Simulation summary

Within PET-OMat-S (machine-learned potential), ordered Cs0.75Rb0.25Cl [Cmmm] is found to have a shear modulus (Hill average) of 7.36 GPa and a Young's modulus (Hill average) of 18.96 GPa. ordered Mg0.5Zn0.5Sc2O4 [F-43m] was studied in MACE-MPA-0+D3(BJ) (machine-learned potential), where its shear modulus (Hill average) equals 72.20 GPa, its Young's modulus (Hill average) equals 188.2 GPa, its elastic constant C11 equals 230.6 GPa, its elastic constant C12 equals 123.9 GPa, its elastic constant C44 equals 88.45 GPa and its Poisson's ratio (Hill average) equals 0.303. As measured, TiO2 (phase not stated) has a shear modulus of 113 GPa (polycrystal, 298 K), a Poisson's ratio of 0.28 (polycrystal, 298 K) and a transverse speed of sound of 5.15 km/s (isotropic average). As measured, TiO2 (rutile, P42/mnm) has a longitudinal speed of sound of 9.21 km/s. As measured, TiO2 (tetragonal) has a Young's modulus of 283 GPa. baddeleyite-type TiO2 was studied in DFT (PBEsol), where its shear modulus (Hill average) equals 102.2 GPa, its Young's modulus (Hill average) equals 261.4 GPa, its Poisson's ratio (Hill average) equals 0.279, its longitudinal speed of sound in a polycrystal equals 8.477 km/s and its transverse speed of sound in a polycrystal equals 4.697 km/s. ordered Y3Sc0.5Ga0.5N4 [P2/m] was studied in PET-OMAD-S (machine-learned potential), where its shear modulus (Hill average) equals 99.69 GPa, its Young's modulus (Hill average) equals 249.5 GPa, its Poisson's ratio (Hill average) equals 0.252, its longitudinal speed of sound in a polycrystal equals 7.119 km/s, its transverse speed of sound in a polycrystal equals 4.101 km/s and its elastic Debye temperature equals 572.1 K. Within PET-OMat-S (machine-learned potential), ordered Ta0.5Nb0.5P [P4/mmm] is found to have a shear modulus (Hill average) of 73.08 GPa, a Young's modulus (Hill average) of 192.6 GPa, an elastic constant C11 of 268.9 GPa, an elastic constant C12 of 184.9 GPa, an elastic constant C13 of 74.15 GPa and an elastic constant C33 of 382.8 GPa. Measurements on ScAlO3 (perovskite, Pnma) find a shear modulus of 140 GPa (isotropic aggregate). Within MACE-MPA-0 (machine-learned potential), ScAlO3 [R3c] is found to have a shear modulus (Hill average) of 102.8 GPa, a Young's modulus (Hill average) of 259.0 GPa, an elastic constant C11 of 367.7 GPa, an elastic constant C12 of 159.9 GPa, an elastic constant C13 of 91.53 GPa and an elastic constant C33 of 249.1 GPa. ordered ZnSe0.5Te0.5 [R3m] was studied in Stillinger-Weber (force field), where its shear modulus (Hill average) equals 32.74 GPa, its Young's modulus (Hill average) equals 86.20 GPa, its elastic constant C11 equals 134.0 GPa, its elastic constant C12 equals 61.95 GPa, its elastic constant C13 equals 49.18 GPa and its elastic constant C33 equals 118.8 GPa. Within MACE-MPA-0 (machine-learned potential), ZnSc2GeO6 [P-6m2] is found to have a shear modulus (Hill average) of 42.05 GPa, a Young's modulus (Hill average) of 114.2 GPa, an elastic constant C11 of 209.8 GPa, an elastic constant C12 of 145.5 GPa, an elastic constant C13 of 105.7 GPa and an elastic constant C33 of 135.8 GPa. Experimentally, Cd (P63/mmc) has a shear modulus of 23.6 GPa (single crystal, Hill average of measured single-crystal constants), a Young's modulus of 50 GPa (hcp), a C11 of 121 GPa (hcp, single crystal), a C12 of 40.4 GPa, a C13 of 39.9 GPa (hexagonal, single crystal, 300 K) and a C33 of 51.3 GPa (hexagonal, single crystal, 293 K, ultrasonic). Within CHGNet 0.3.0 (machine-learned potential), hcp Cd is found to have a shear modulus (Hill average) of 4.17 GPa, a Young's modulus (Hill average) of 12.08 GPa, an elastic constant C11 of 49.21 GPa, an elastic constant C12 of 42.42 GPa, an elastic constant C13 of 30.75 GPa and an elastic constant C33 of 47.62 GPa. NaCuHg [P-6m2] was studied in SevenNet-0 (machine-learned potential), where its shear modulus (Hill average) equals 10.10 GPa, its Young's modulus (Hill average) equals 26.55 GPa, its elastic constant C11 equals 57.73 GPa, its elastic constant C12 equals 31.77 GPa, its elastic constant C13 equals 16.25 GPa and its elastic constant C33 equals 18.53 GPa. NaLiClBr [R3m] was studied in PET-MAD-S 1.6 (machine-learned potential), where its shear modulus (Hill average) equals 15.40 GPa, its Young's modulus (Hill average) equals 38.95 GPa, its elastic constant C11 equals 45.08 GPa, its elastic constant C12 equals 18.88 GPa, its elastic constant C13 equals 17.19 GPa and its elastic constant C33 equals 51.91 GPa. Within r2SCAN meta-GGA, Zr2N2O [I4/mmm] is found to have a shear modulus (Hill average) of 40.55 GPa, a Young's modulus (Hill average) of 112.0 GPa, a highest zone-centre vibration of the computed cell of 824.7 cm⁻¹, a Poisson's ratio (Hill average) of 0.381, a longitudinal speed of sound in a polycrystal of 7.070 km/s and a transverse speed of sound in a polycrystal of 3.098 km/s.